DFT results

At the r2SCAN+U level, V2O3 (#15) shows a maximum atomic magnetic moment μ_max of 1.46 Bohr magnetons, a net magnetization of 0.00 T and an energy advantage of parallel spin alignment over the best alternative arrangement of -28 meV per magnetic atom. Measurements on it find an ordered moment of 1.2 μB (monoclinic, for V, antiferromagnetic phase).
At the r2SCAN+U level, LaSmGd2Cu2TiO10 (P21) (remark: 4f moments left out) shows a maximum atomic magnetic moment μ_max of 6.84 Bohr magnetons, a net magnetization of 0.00 T and an energy advantage of parallel spin alignment over the best alternative arrangement of -75 meV per magnetic atom.
At the r2SCAN meta-GGA level, Dy3Fe2B10 (#10) (remark: 4f moments left out; the magnetic order is undecided) shows a maximum atomic magnetic moment μ_max of 1.80 Bohr magnetons, a net magnetization of 0.00 T, a modulus of the electron spin polarization P(EF) of 0.00 % and an energy advantage of parallel spin alignment over the best alternative arrangement of -1 meV per magnetic atom.
At the r2SCAN+U level, NiTeO3 (#148) shows a maximum atomic magnetic moment μ_max of 1.70 Bohr magnetons, a net magnetization of 0.00 T and an energy advantage of parallel spin alignment over the best alternative arrangement of -9 meV per magnetic atom. In the lab, NiTeO3 (Pnma) shows an ordered moment of 1.88 μB (for Ni, along b, 2.5 K, neutron powder diffraction).